compound	space group	system	functional	remark	result	experimental value
CoPSe	Pmn2_1, #31	-	optB86b-vdW	-	computed band gap E_g 0.00 eV	-
hcp Al	P63/mmc	+1.6% uniaxial strain along [0001]	DFT (LDA)	-	V/N 16.0 Å³/atom	unstrained Al (Fm-3m): volume 16.60 Å³/atom (diffraction)
Mg6Te5S	Pm	-	DFT (r2SCAN)	-	ΔE_f -1.14 eV per atom	-
RbPtO6I	P312	-	DFT (r2SCAN)	-	softest optical mode frequency at q = 0 (negative if unstable) 68.94 cm⁻¹; average high-frequency dielectric constant 3.701; n_∞ (orientational average) 1.924; optical anisotropy Δn (n_e − n_o) -0.523	-
Mg2SeTe	R-3m, #166	at p = 2 GPa	DFT (PBEsol)	-	softest optical mode frequency at q = 0 (negative if unstable) 87.34 cm⁻¹	-
MgSbSe2Br	C2/m	-	r²SCAN+D4	-	computed band gap E_g 1.85 eV	-
KBiSSe	R3m	-	DFT (r2SCAN)	-	lattice constant a 4.204 Å; c-axis length 22.65 Å; crystallographic density D_x 5.161 g/cc; average nearest-neighbor distance 2.974 Å; average distance between S and its 6 nearest neighbours 3.034 Å	-
HIrSSe	R3m	-	DFT (r2SCAN)	-	electron effective mass 0.45 m_0	-
In5AlAs2Sb4	P3m1	-1% biaxial strain in the (0001) plane	MACE-MPA-0 (machine-learned potential)	-	V/N 32.3 Å³/atom	-
In3Al2P4Sb	Imm2	-	r²SCAN+D3(BJ)	-	V/N 24.8 Å³/atom	-
Sc3AlGeO8	Cm, #8	-	DD-r²SCANH	-	computed band gap E_g 6.43 eV	-
LaInCN2O2	P3m1, #156	-	DFT (LDA)	doubtful	hole effective mass m_h* harmonically averaged over directions 1.719 m_0	-